Calculated properties

r²SCAN gives Mn5 Nd1 O15 Sr4 (No. 12) a mass density of 6.07 g/cm3, a ΔE vs. competing phases of 15 meV atom⁻¹ and a N(E_F) of 0.01 per eV per atom.
In experiments on FePO4 (P3121), the volume is 13.94 Å³/atom (diffraction). r²SCAN+U gives FePO4 (Cmcm) a volume per atom of 10.8 Å3/atom.
Measurements on Fe0.6Ni0.4 (alloy, Fm-3m) find an ordered moment of 2.44 μB (polycrystal, for Fe, 298 K, disordered, neutron scattering). Measurements on Fe0.6Ni0.4 (alloy, L1_0, P4/mmm) find a saturation magnetisation of 1.847 T (film, partially ordered, alternate monolayer deposition). r²SCAN predicts that Fe3 Ni2 (No. 123) has a largest site-resolved magnetic moment of 2.94 μ_B, a spontaneous magnetization of 2.01 T, an unsigned degree of spin polarisation at E_F of 59 % and an energy change from FM to the most stable non-FM ordering of 24 meV per magnetic atom.
Experimentally, As1 Na1 Sr1 (P-62m) has a volume of 27.04 Å³/atom (diffraction). HSE06 predicts that As1 Na1 Sr1 (No. 189) has a volume per atom of 27.1 Å3/atom.
r²SCAN gives K2NiH5 (P4/mmm) a formation energy per atom of -0.25 eV/atom.
r²SCAN gives Ca5Al6O14 (Cmc21) a formation energy per atom of -3.31 eV/atom.
r²SCAN+rVV10 gives Li4BaSb2 (R-3m) a mass density of 3.95 g/cm3, a ΔE vs. competing phases of -13 meV atom⁻¹ and a cohesive energy (E_coh) of 2.96 eV/atom.
r²SCAN predicts that O3 Ti1 V1 (No. 148) has a magnetic moment of 0.00 Bohr magnetons per atom.
In the lab, Al2O3 (R-3c) shows a bulk modulus of 253 GPa (corundum, adiabatic). r²SCAN predicts that alpha-Al2O3 has a K_0 of 256 GPa.
r²SCAN+rVV10 gives Al1 N3 Si1 Sr1 (No. 4) a modulus of rigidity (G) of 102 GPa and an elastic modulus (E) of 256 GPa.
r²SCAN gives Ba8 Hf1 O24 Ti7 (No. 107) a volume per atom of 13.1 Å3/atom.
r²SCAN predicts that the (101) surface of HfP2S6 (Fdd2) (remark: may be polar) has a surface energy per unit area of 0.20 J m⁻².
r²SCAN+D4 predicts that C12 F10 Te1 (No. 4) has a mass density of 2.51 g/cm3 and a ΔE vs. competing phases of 422 meV atom⁻¹.
PBEsol+DMFT at 600 K, paramagnetic gives Ruddlesden-Popper Sr2CoO4 (double counting: following, bands: pbesol, kelvin: 600) a DMFT gap in the paramagnetic phase of 0.0 eV, a largest dynamically screened local magnetic moment along a single axis in the paramagnetic phase (DMFT) of 1.47 μ_B and a maximum root-mean-square z component of the instantaneous local moment in DMFT of 1.911 μ_B.
r²SCAN predicts that the (103) facet of chalcopyrite CdSiAs2 (No. 122) has a surface energy per unit area of 0.76 J m⁻².
r²SCAN predicts that Te4 V5 (No. 12) has a formation energy per atom of -0.54 eV/atom.
r²SCAN predicts that S1 Si1 Te1 (No. 12) has a volume per atom of 32.8 Å3/atom.
r²SCAN predicts that the (031) facet of Al2 C3 Th2 (No. 58) has an IP of 3.00 eV.
r²SCAN predicts that the (10-11) surface of YbPtIn (P-62m) has a surface energy per unit area of 1.10 J m⁻².
r²SCAN gives the (104) surface of Sc4AuCd3 (P4/mmm) a surface energy per unit area of 1.21 J m⁻².
PBEsol predicts that Mg1 Rh1 Sb1 (No. 216) has a magnetic moment of 0.00 Bohr magnetons per atom.
r²SCAN predicts that La11 O26 V4 (No. 2) has a formation energy per atom of -3.46 eV/atom.
diffusion Monte Carlo on cohesion (with LDA's fixed nodes) predicts that CaMgTe2 (R-3m) has a DMC atomization energy per atom of 3.54 eV/atom.
r²SCAN predicts that Ga4 Ho1 Ti2 (No. 139) (remark: 4f moments left out) has a largest site-resolved magnetic moment of 0.75 μ_B, a spontaneous magnetization of 0.00 T, an unsigned degree of spin polarisation at E_F of 0.00 % and an energy change from FM to the most stable non-FM ordering of -13 meV per magnetic atom.